{"formula": "ZrTaTe4", "sg": "P-3m1", "case": "uniaxial strain ε = +1.5% along [11-20]", "xc": "rev-vdW-DF2", "mean atomic volume [Å³ per atom]": 28.3}
{"formula": "Li2I3", "sg": "R-3c", "case": "at 2 GPa", "xc": "PBEsol", "mean atomic volume [Å³ per atom]": 26.5}
{"formula": "CuScF4", "sg": "R-3m", "xc": "PBE", "mean atomic volume [Å³ per atom]": 12.3}
{"formula": "Ru4PdNi3Si4", "sg": "Pm", "case": "uniaxial strain ε = +1% along [010]", "xc": "PET-OMat-S (machine-learned potential)", "mean atomic volume [Å³ per atom]": 12.7}
{"formula": "beta-silicon nitride", "sg": "P63/m", "case": "uniaxial strain ε = -1% along [0001]", "xc": "SevenNet-l3i5 (machine-learned potential)", "mean atomic volume [Å³ per atom]": 10.5, "expt.": "unstrained Si3N4 (P63/m): volume 10.39 Å³/atom (150 K, diffraction)"}
{"formula": "TiSeTe", "sg": "P-3m1", "case": "+1% biaxial strain in the (0001) plane", "xc": "LDA", "mean atomic volume [Å³ per atom]": 23.7}
{"formula": "AsAlO3", "sg": "R3m", "case": "at 1.5 GPa", "xc": "PBEsol+D3(BJ)", "mean atomic volume [Å³ per atom]": 10.8}
{"formula": "Pt3PdGe2Si2", "sg": "Pm", "case": "uniaxial strain ε = -0.8% along [100]", "xc": "r2SCAN", "mean atomic volume [Å³ per atom]": 15.7}
{"formula": "NbMo3N4", "sg": "P-3m1", "xc": "PBEsol", "mean atomic volume [Å³ per atom]": 10.0}
{"formula": "K2NiC2O6", "sg": "Fdd2", "xc": "PBE+U", "mean atomic volume [Å³ per atom]": 15.6}
{"formula": "In7P5As2", "sg": "R3m", "case": "uniaxial strain ε = -2.4% along [0001]", "xc": "GFN1-xTB (tight binding)", "mean atomic volume [Å³ per atom]": 26.7}
{"formula": "RbCuTiN2", "sg": "P-4m2", "case": "ε_biax = +1.6% in the (110) plane", "xc": "PBEsol", "mean atomic volume [Å³ per atom]": 16.8}
{"formula": "K2PdBr3Cl", "sg": "Amm2", "xc": "SevenNet-l3i5 (machine-learned potential)", "mean atomic volume [Å³ per atom]": 34.8}
{"formula": "Sr4Ti2MnO10", "sg": "I4/mmm", "xc": "PBE+U", "mean atomic volume [Å³ per atom]": 12.8}
{"formula": "zinc-blende GaN", "sg": "F-43m", "case": "+3% uniaxial strain along [111]", "xc": "LDA", "mean atomic volume [Å³ per atom]": 11.4, "expt.": "unstrained GaN (P63mc): volume 11.52 Å³/atom (diffraction)"}
{"formula": "TiSiC2", "sg": "P3m1", "case": "ε_biax = +1.5% in the (0001) plane", "xc": "PET-OMat-S (machine-learned potential)", "mean atomic volume [Å³ per atom]": 12.1}
{"formula": "Ca3NAs", "sg": "Pm-3m", "xc": "r2SCAN", "mean atomic volume [Å³ per atom]": 21.4, "expt.": "Ca3NAs (Pnma): volume 21.59 Å³/atom (diffraction)"}
{"formula": "wurtzite-derived magnesium germanium nitride", "xc": "r2SCAN", "mean atomic volume [Å³ per atom]": 11.7}
{"formula": "cesium strontium bromide (CsSrBr3)", "sg": "Pnma", "case": "uniaxial strain ε = -1.5% along [010]", "xc": "PET-OMAD-S (machine-learned potential)", "mean atomic volume [Å³ per atom]": 39.2}
{"formula": "silver antimony sulfide (AgSbS2)", "sg": "R-3m", "xc": "PBE", "mean atomic volume [Å³ per atom]": 21.5, "expt.": "AgSbS2 (C2/c): volume 23.17 Å³/atom (diffraction)"}
{"formula": "NbW", "sg": "Cmmm", "case": "+0.75% uniaxial strain along [010]", "xc": "PBEsol", "mean atomic volume [Å³ per atom]": 16.5}
{"formula": "RuNiGe2", "sg": "Pmc21", "xc": "PET-OMat-S (machine-learned potential)", "mean atomic volume [Å³ per atom]": 14.3}
{"formula": "purple plague (AuAl2)", "sg": "Fm-3m", "case": "at 6 GPa", "xc": "PBE", "mean atomic volume [Å³ per atom]": 17.6, "expt.": "AuAl2 (Fm-3m) at ambient pressure: volume 18.00 Å³/atom (diffraction)"}
{"formula": "AuTe2Cl", "sg": "Cmcm", "xc": "PET-OMat-S (machine-learned potential)", "mean atomic volume [Å³ per atom]": 28.4, "expt.": "volume 26.16 Å³/atom (diffraction)"}